r2SCAN run on CsCoS2 (space group R3m) finished: directionally averaged hole effective mass (harmonic mean) = 2.057 m₀, G_H = 42.34 GPa, isotropic Young's modulus in the Voigt–Reuss–Hill (VRH) scheme = 105.3 GPa, elastic modulus C11 = 141.8 GPa, elastic modulus C12 = 43.08 GPa
PBEsol run on Ba2PbTiO6 (space group Fm-3m), biaxially strained by +3% in the (001) plane finished: electron effective mass = 0.35 m₀
MACE-MPA-0 (machine-learned potential) run on Zn2SnAs3 (space group Cc) finished: G_H = 21.31 GPa, isotropic Young's modulus in the Voigt–Reuss–Hill (VRH) scheme = 56.34 GPa, Poisson's ratio (Hill) = 0.322, v_L (polycrystal) = 3.968 km/s, v_t (polycrystal) = 2.033 km/s, θ_D from the mean sound velocity = 230.5 K
HSE06 run on Zr2InN (space group P63/mmc), +0.8% biaxial strain in the (0001) plane finished: DOS within ~0.2 eV of E_F = 0.345 states/eV per atom, E(ε) − E(0) = 1.558 meV atom⁻¹, average in-plane stress (σ_xx + σ_yy)/2 (tensile > 0) = 2.025 GPa
HSE06 run on CrMoN2 (space group P4/mmm), at 3 gigapascals (remark: doubtful) finished: calculated band gap = 0.00 eV
r2SCAN run on Pd6Cu2B (space group Fm-3m) finished: mass density = 10.34 g/cc, average nearest-neighbor distance = 2.204 Å, cell length a = 7.930 Å, average distance from the Cu site to its 12 nearest neighbors = 2.804 Å
r2SCAN run on La3Ru2Ge3 (space group C2/m), on the lattice of La3Ru2Sn3 finished: bulk modulus = 42 GPa
PBEsol run on MgCu2SiS4 (space group Pmn21) finished: atomic volume = 18.3 Å^3/atom; vs observed: volume 18.83 Å³/atom (293 K, diffraction)
HSE06 run on CsAgPdSe2 (space group Imm2), constrained to the CsKPdSe2 lattice finished: average nearest-neighbor distance = 2.750 Å, average distance from the Ag site to its 17 nearest neighbors = 3.946 Å
LDA run on HfZrSi2C4 (space group P3m1) finished: directionally averaged hole effective mass (harmonic mean) = 0.742 m₀
PET-OMat-S (machine-learned potential) run on La2Zn5Ga3 (space group P-4m2) (remark: without LO-TO splitting) finished: highest Γ-point phonon frequency = 214 1/cm
vdW-DF3-opt2 run on BaPtO3 (space group P63/mmc) finished: electron effective mass = 0.90 m₀